Simulation summary

Crystal & Symmetry & Case & Method & Result & measured \\
\hline
covellite copper(II) sulfide & P6₃/mmc, No. 194 & - & DFT-PBEsol & density of electronic states g(E) within roughly 0.4 eV on either side of the Fermi level 0.297 states/eV per atom & - \\
CrO₄Re & Immm, No. 71 & +2.25% [001] uniaxial strain, lateral dimensions fixed & DFT-PBE & density of electronic states g(E) within roughly 0.4 eV on either side of the Fermi level 0.348 states/eV per atom; maximum site-projected spin moment 2.498 Bohr magnetons; total energy per atom referenced to zero strain 5.774 meV atom⁻¹; tension-positive uniaxial stress 8.182 GPa & unstrained CrO4Re (C2/m): ordered moment = 1.91 μB (for Cr, 2 K, neutron powder diffraction) \\